formula; space group; case; theory; remark; result; expt.
LaGaO3; Pm-3m; at 2 GPa; PBEsol; -; V/N 11.5 A^3/atom; LaGaO3 (Pnma) at ambient pressure: volume = 11.74 Å³/atom (diffraction)
TiTaC2; P4/mmm; -; PET-OMat-S (machine-learned potential); -; bulk elastic modulus 281 GPa; -
GeHf2N4; Pm, #6; -; PBEsol; -; calculated E_gap 1.27 eV; -
Ag6InSn; P4/mmm, #123; -4.5% (001) biaxial strain; PBEsol; -; "DOS near EF (about ±0.2 eV) 0.290 states/eV per atom; mean in-plane stress σ∥ (positive = tensile) -6.830 GPa"; -
EuK2Sb2Zn; Pmc21, #26; -; PBE+U; -; magnetization M 1.17 μB/atom; -
HfN2Zr; P-6m2, #187; P-6m2 ordered phase, 17% dissimilar pairs; AM05; doubtful: the k-mesh, or the interpolation on it, may be too coarse; DOS near EF (about ±0.4 eV) 0.250 states/eV per atom; -
MnTi3; Cmmm, #65; -; PET-OMat-S (machine-learned potential); -; V/N 15.4 A^3/atom; -
C4Ge3Si7; R3m, #160; -2.25% (0001) biaxial strain; PBE; -; V/N 13.7 A^3/atom; -
MgZnH2F2; Cmmm; -; PBE; -; electron effective mass 0.44 m_0; -
MnCo; Amm2; -; PBEsol; -; "density 9.399 g/cm^3; mean nearest-neighbor separation 2.406 Å; lattice constant a 3.906 Å; cell parameter along the b axis 2.442 Å; unit-cell edge length c 4.218 Å; average of the 12 shortest interatomic distances from the Co site 2.423 Å"; -
Cd3SnTe4; I4/mmm, #139; -; PET-OMAD-S (machine-learned potential); -; bulk elastic modulus 50 GPa; -
SSe3W2; P3m1, #156; -; GFN1-xTB (tight binding); -; V/N 18.3 A^3/atom; -